Q: What does DFT (r2SCAN) give for monoclinic BaAgF$_6$ in C2/m?
A: The volume is 14.8 Å³/atom.

Q: What does GAM give for tetragonal Y$_4$HfC$_4$N in I4/m?
A: The volume is 15.3 Å³/atom.

Task: estimate the DFT (PBEsol) result for tetragonal Sr$_2$GeO$_4$ in I4/mmm.
Answer: volume 12.9 Å³/atom

Task: estimate the DFT (PBEsol) result for orthorhombic Sc$_4$AsSe$_3$ in Cmmm.
Answer: volume 19.8 Å³/atom

Task: estimate the SevenNet-l3i5 (machine-learned potential) result for trigonal TbAl$_2$Si$_2$ in P$\bar{3}$m1.
Answer: volume 20.3 Å³/atom
As measured, it has a volume of 20.00 Å³/atom (diffraction).

Task: estimate the DFT (r2SCAN) result for monoclinic Ba$_8$ZnGa$_2$ in C2/m.
Answer: volume 43.4 Å³/atom

Task: estimate the DFT (r2SCAN) result for tetragonal Cu$_2$InAlS$_4$ in I$\bar{4}$2m.
Answer: volume 19.7 Å³/atom

Q: What does SevenNet-0+D3(BJ) (machine-learned potential) give for rhombohedral BaBi$_2$O$_4$ in R$\bar{3}$m?
A: The volume is 20.7 Å³/atom.

Q: What does PET-OMat-S (machine-learned potential) give for trigonal Li$_3$CeSb$_2$ in P$\bar{3}$m1?
A: The volume is 22.6 Å³/atom.

Task: estimate the PET-OMat-S (machine-learned potential) result for orthorhombic Sc$_8$BiSbSe$_6$ in Cmmm.
Answer: volume 22.2 Å³/atom

Q: What does DFT (PBEsol) give for SnAg$_2$BeS$_4$ in #82?
A: The volume is 20.6 Å³/atom.

Task: estimate the DFT (r2SCAN) result for rhombohedral Co$_3$PtPd in R3m.
Answer: volume 12.8 Å³/atom